Computed values

Compound  Symmetry  Case  Functional  Remark  Result  experimental value
TiCo2Pt  #123  -  r2SCAN  doubtful  formation energy per atom -0.51 eV atom⁻¹  -
ScCu2Al3  #191  -  MS-B86bl  -  mean density of states in a window of roughly ±0.2 eV centred on E_F 0.286 states/eV per atom  -
ZrIrPtZn  #119  -  r2SCAN  -  cell length a 4.146 angstrom; unit cell dimension c 7.398 angstrom; calculated density 14.21 g/cm^3; average nearest-neighbor distance ⟨d_NN⟩ 2.778 angstrom  -
NaBGeO4  #82  -  HSE06  -  computed lowest direct band-gap energy E_dir 6.887 eV  -
Zr3IrAu2Zn3  #189  -  PBEsol  -  volume per atom 17.1 Å³/atom  -
In3Ga2N4As  #160  uniaxial strain ∥ [0001]: +2.25%  r2SCAN  -  min. optical phonon freq. at Γ (imag. as negative) 45.90 cm⁻¹  -
Ca2SnGeSe4  #10  (001) in-plane biaxial strain of -2.25%  r2SCAN  -  elastic strain energy 7.396 meV per atom; mean in-plane normal stress in the tension-positive convention -2.082 GPa  -
YIr2Zn  R3m  -  HISS  -  volume per atom 18.8 Å³/atom  -
ZrTiW  #74  -  PBEsol  -  formation energy per atom -0.02 eV atom⁻¹  -
PbNb2O6 (lead niobate)  #12  -  PBEsol  -  volume per atom 14.7 Å³/atom  PbNb2O6 (R3m): volume 13.62 Å³/atom (diffraction)
P2S3 (diphosphorus trisulfide)  #14  -  rVV10  -  maximum zone-centre vibrational frequency of the computational cell 479.5 cm⁻¹  -
Zr2TaSi2  #127  -  r²SCAN+SOC  -  mean density of states in a window of roughly ±0.2 eV centred on E_F 0.392 states/eV per atom  -
Fe2AlGaGe2  #99  -  HSE06  -  volume per atom 14.0 Å³/atom  -
Al4PAs2Sb  #160  -  MACE-MPA-0 (machine-learned potential)  -  min. optical phonon freq. at Γ (imag. as negative) 50.49 cm⁻¹  -
Cd3ZnS4  P3m1  -  HISS  -  computed lowest direct band-gap energy E_dir 2.822 eV  -
KBe4As3  #123  -  PBEsol  doubtful  ε_s 15.8  -
Ga6Se5S  #156  -  r²SCAN+D3(BJ)-ATM  -  volume per atom 24.2 Å³/atom  -
Hf3FeRh2  P4/mmm  -  r²SCAN+SOC  -  mean density of states in a window of roughly ±0.2 eV centred on E_F 0.669 states/eV per atom; max. atomic spin moment m_s 1.664 μB; largest absolute orbital contribution to an atom's magnetic moment 0.037 μB  -
BaAgGaSn2  #119  -  SCAN+rVV10  -  mean density of states in a window of roughly ±0.2 eV centred on E_F 0.298 states/eV per atom  -
Si5GeSn4  R3m  -  optB86b-vdW  doubtful: it includes the strain energy of another functional's geometry  formation energy per atom 0.12 eV atom⁻¹  -
ZnBi2F8  #12  -  SevenNet-l3i5 (machine-learned potential)  -  bulk modulus 62 GPa  -
BaIrBr6  #166  -  LDA  -  formation energy per atom -1.27 eV atom⁻¹  -
NiPt  #166  -  PBEsol  without LO-TO splitting  highest phonon wavenumber at q = 0 (without LO–TO splitting) 261 cm⁻¹  -
Hf2TiS6  #164  -  HSE06+D3  -  min. optical phonon freq. at Γ (imag. as negative) 12.94 cm⁻¹  -